Calculated properties

[HSE06] Cs2PbZnO4 (space group I-4): calculated direct gap E_g^dir = 2.39 eV, calculated E_g (with SOC) = 2.41 eV
[HSE06] cubic BaZrO3 (space group Pm-3m): calculated direct gap E_g^dir = 4.97 eV; vs expt.: smallest direct gap = 4.89 eV (cubic perovskite, UV-visible transmittance)
[HSE06+D3] MnF3 (space group C2/c): calculated direct gap E_g^dir = 3.63 eV, mass density = 3.70 g cm⁻³, formation energy with respect to competing phases = -106 meV/atom; vs expt.: density = 3.701 g/cm³ (monoclinic, VF3 type, powder, 291 K, X-ray diffraction)
[r²SCAN0] sellaite (MgF2): calculated direct gap E_g^dir = 10.96 eV, mass density = 3.24 g cm⁻³, formation energy with respect to competing phases = -3914 meV/atom; vs expt.: band gap = 12.4 eV (reflectance), density = 3.18 g/cm³ (Irtran-1)
[r²SCAN+U] Ni2InGaO5 (space group P-1): calculated direct gap E_g^dir = 0.90 eV
[HSE06] pyrochlore Y2Os2O7: calculated direct gap E_g^dir = 1.53 eV, mass density = 8.48 g cm⁻³
[r²SCAN+U] Co3MnO4 (space group Pmn21): calculated direct gap E_g^dir = 1.21 eV
[r2SCAN] YSc4N5 (space group R-3m): calculated direct gap E_g^dir = 1.13 eV
[r2SCAN] ScGeNbO6 (space group Pbcn): calculated direct gap E_g^dir = 3.66 eV
[HSE06] NaAl(CO3)(OH)2 (space group Imma): calculated direct gap E_g^dir = 7.26 eV
[r²SCAN+rVV10] Ta2SbO7 (space group P21): calculated direct gap E_g^dir = 3.06 eV
[HSE06] Mg2BiI (space group I-42d): calculated direct gap E_g^dir = 1.66 eV, calculated E_g (with SOC) = 1.18 eV
[r2SCAN] CuIn2Si2N5 (space group Pbcn): calculated direct gap E_g^dir = 1.19 eV
[r²SCANh] KBaZnInO4 (space group I-4): calculated direct gap E_g^dir = 3.13 eV, calculated E_g (with SOC) = 3.13 eV, mass density = 5.29 g cm⁻³, formation energy with respect to competing phases = 99 meV/atom
[HSE06] Fe2SiO4 (space group I-42d): calculated direct gap E_g^dir = 2.81 eV
[HSE06] KBi2ScHfOs2O12 (space group R3): calculated direct gap E_g^dir = 2.13 eV, mass density = 8.08 g cm⁻³
[HSE06] AgSbO3 (space group Pn-3): calculated direct gap E_g^dir = 1.98 eV; vs expt.: AgSbO3 (Fd-3m): band gap = 2.3 eV (powder, spectroscopic ellipsometry)
[r2SCAN] LaAlZrO5 (space group C2/c): calculated direct gap E_g^dir = 5.25 eV
[HSE06] CsRb2NaRu2O8 (space group P-3m1): calculated direct gap E_g^dir = 2.62 eV
[r²SCAN+U] Co4B6O13 (space group I-43m): calculated direct gap E_g^dir = 3.73 eV
[r²SCAN+rVV10] TaO2(NO3) (space group C2/c): calculated direct gap E_g^dir = 3.14 eV
[HSE06] Re3Se4F (space group P-1): calculated direct gap E_g^dir = 2.05 eV, calculated E_g (with SOC) = 1.75 eV
[HSE06+D3] Cu2TiTe2 (space group P-3m1): calculated direct gap E_g^dir = 1.37 eV, mass density = 7.05 g cm⁻³, formation energy with respect to competing phases = 145 meV/atom
[r²SCAN+U] V2SiO4 (space group Pmma): calculated direct gap E_g^dir = 1.98 eV